Calculations on KClF4 (I4/mcm) with PET-MAD-S 1.6 (machine-learned potential) yield a compression modulus of 22 GPa. With MACE-MPA-0 (machine-learned potential), we obtain for Sr3GeTe (P3m1) a compression modulus of 28 GPa. Calculations on Bi<sub>3</sub>As<sub>5</sub> (R3m) with DFT (PBEsol) (remark: doubtful: differences from other cells or methods may come from unequal k-meshes, smearings or other settings) yield a compression modulus of 49 GPa. Calculations on GaP with PET-MAD-S 1.6 (machine-learned potential) yield a compression modulus of 78 GPa. In experiments on it, the bulk modulus is 88.7 GPa (zincblende). Calculations on Pb<sub>4</sub>SnTe<sub>5</sub> (C2/m) with GFN1-xTB (tight binding) yield a compression modulus of 98 GPa. With DFT (PBEsol), we obtain for Y3Sc2InN6 (P3m1) a compression modulus of 183 GPa. Calculations on Ni with vdW-DF-cx yield a compression modulus of 221 GPa. Experimentally, it has a bulk modulus of 186 GPa (300 K). With DFT (PBEsol), we obtain for hexagonal CdTe (B4-type starting model) a compression modulus of 42 GPa. When CdTe (F-43m) is measured, the bulk modulus is 42.4 GPa. Calculations on NaMgAs (P6<sub>3</sub>/mmc) with DFT (PBE) yield a compression modulus of 27 GPa. Calculations on Li2MgI4 (P-42m) with PET-OMAD-S (machine-learned potential) yield a compression modulus of 10 GPa. With PET-OMat-S (machine-learned potential), we obtain for Cu<sub>2</sub>SnBi (P-6m2) a compression modulus of 73 GPa. With SevenNet-0 (machine-learned potential), we obtain for LiNiO<sub>2</sub> (P4/mmm) a compression modulus of 144 GPa. Calculations on Al4As3Sb (Amm2) (on the lattice of Ga4As3Sb) with DFT (PBEsol) yield a compression modulus of 70 GPa. With PET-OMAD-S (machine-learned potential), we obtain for WMoB<sub>4</sub> (R-3m) a compression modulus of 299 GPa. Calculations on Sc<sub>4</sub>YB<sub>2</sub>N<sub>7</sub> (Cm) with PET-OMat-S (machine-learned potential) yield a compression modulus of 117 GPa. Calculations on TiAlN2 (P3m1) with MACE-MPA-0 (machine-learned potential) yield a compression modulus of 177 GPa. Calculations on FeCo2Ni (P-6m2) with EAM (force field) yield a compression modulus of 166 GPa. Calculations on Pb2GaNbO6 (Amm2) with DFT (r2SCAN) yield a compression modulus of 122 GPa. With PET-OMat-S (machine-learned potential), we obtain for RuPd2NiSi8 (Cm) a compression modulus of 137 GPa. Calculations on GaScO<sub>3</sub> (R-3c) with MACE-MPA-0 (machine-learned potential) yield a compression modulus of 135 GPa. Calculations on ScBAs<sub>2</sub> (Cm) with MACE-MPA-0 (machine-learned potential) yield a compression modulus of 63 GPa. Calculations on AgMo<sub>3</sub> (P4/mmm) with EAM (force field) (remark: doubtful: it relaxed to a cell whose proportions differ from the given one's by over 8%) yield a compression modulus of 210 GPa. With SevenNet-0 (machine-learned potential), we obtain for Mn<sub>4</sub>GaAlP<sub>4</sub> (C2/m) (remark: doubtful: it relaxed to a cell whose proportions differ from the given one's by over 8%) a compression modulus of 239 GPa. With DFT (PBEsol), we obtain for HfSn<sub>2</sub>O<sub>6</sub> (I4/mmm) a compression modulus of 228 GPa.